BiSbTe (Pnma, No. 62); PET-MAD-S 1.6 (machine-learned potential) (remark: without LO-TO splitting); highest zone-center phonon frequency: 165 cm⁻¹
Ca<sub>2</sub>Ta<sub>2</sub>Ni<sub>11</sub>Pd (I4/mmm, No. 139); r2SCAN meta-GGA; formation energy: -0.09 eV per atom
CrPt<sub>6</sub>Sn (P4/mmm, No. 123); DFT (PBEsol); density of states within about 0.2 eV of the Fermi level: 1.060 states/eV per atom; spin polarisation near the Fermi level: 55.47 %; largest spin moment on one atom: 2.700 μB
ordered Pt<sub>5</sub>Se<sub>0.5</sub>S<sub>3.5</sub> (P1, No. 1); SevenNet-0 (machine-learned potential); volume: 17.4 Å³ per atom
BaPbHf2O6 (Pmm2), +4.5% shear strain between [001] and [010]; HSE06@PBE; calculated smallest direct gap: 4.962 eV
CuGaBr<sub>4</sub> (I-4, No. 82); r2SCAN meta-GGA; volume: 29.7 Å³ per atom
CrPt4AuP (P4/mmm); PET-OMat-S (machine-learned potential); formation energy: -0.26 eV per atom
C<sub>2</sub>H<sub>8</sub>N<sub>2</sub> (P2<sub>1</sub>/c, No. 14), external pressure of 1 GPa; HSE06+D3; calculated band gap: 5.92 eV
palladium monosilicide (PdSi) (Pm-3m, No. 221); optB88-vdW; volume: 14.8 Å³ per atom [observed: PdSi (Pnma): volume = 14.65 Å³/atom (diffraction)]
ordered Si<sub>0.5</sub>Ge<sub>0.25</sub>Sn<sub>0.25</sub> (Pmm2, No. 25), biaxially strained by +3% in the (001) plane; GFN1-xTB (tight binding); volume: 25.2 Å³ per atom
PdNiCuIn (Pmmm, No. 47); DFT-LDA; transverse speed of sound in a polycrystal: 2.570 km/s; elastic Debye temperature: 360.9 K
KZnCdBO<sub>3</sub>Cl<sub>2</sub> (R3, No. 146), external pressure of 0.5 GPa; HSE06 hybrid DFT; volume: 22.5 Å³ per atom
GaAl<sub>3</sub>AsSb<sub>3</sub> (P3m1, No. 156), biaxially strained by +2% in the (10-10) plane; DFT (PBEsol); volume: 28.4 Å³ per atom
GaB<sub>2</sub>NSb<sub>2</sub> (P3m1, No. 156); PET-MAD-S 1.6 (machine-learned potential); shear modulus (Hill average): 70.19 GPa; Young's modulus (Hill average): 171.4 GPa; elastic constant C11: 209.4 GPa; elastic constant C12: 57.25 GPa; elastic constant C13: 36.30 GPa; elastic constant C33: 244.0 GPa
KMnVF<sub>6</sub> (P312, No. 149), biaxially strained by -3% in the (0001) plane; SCAN0; calculated band gap: 5.01 eV
HfAu<sub>5</sub>Zn<sub>4</sub> (P4/mmm, No. 123), biaxially strained by +2% in the (001) plane; MACE-MPA-0 (machine-learned potential); energy relative to the unstrained cell: 2.952 meV/atom; mean in-plane stress, positive in tension: 1.438 GPa
BaMn<sub>2</sub>PSb (I4mm, No. 107), magnetic moments reversed on every other (110) plane; DFT (PBEsol); spin polarisation near the Fermi level: -22.59 %; largest spin moment on one atom: 2.673 μB; energy relative to the ferromagnetic start: 66.28 meV per Mn atom
β-digallium triselenide (Cc, No. 9), [010] axis strained uniaxially by -0.5%; r2SCAN meta-GGA; energy relative to the unstrained cell: 0.128 meV/atom; uniaxial stress, positive in tension: -0.257 GPa
PtPdNi2SiGe3 (Pm), -2.4% uniaxial strain along [001]; r2SCAN meta-GGA; lattice constant a: 5.540 Å; lattice constant b: 3.551 Å; lattice constant c: 5.840 Å; density: 9.611 g/cm³; mean distance to the nearest neighbour: 2.363 Å; shortest distance from Ge to its first shell of neighbours: 2.317 Å
GaAl<sub>5</sub>P<sub>4</sub>N<sub>2</sub> (Cm, No. 8); r2SCAN meta-GGA; mean electron effective mass: 0.22 electron masses
HfTiNbSn (P4mm); r2SCAN+SOC; volume: 19.5 Å³ per atom
N (P-1), at 1 GPa; r2SCAN-L; hole mass (harmonic mean over directions): 4.664 m_e
Lu<sub>3</sub>AlO (Pm-3m, No. 221); MACE-MPA-0 (machine-learned potential); formation energy: -1.41 eV per atom
cubic Na3SbSe4 (I-43m), at 3 GPa; GW (G₀W₀@PBE); calculated smallest direct gap: 1.815 eV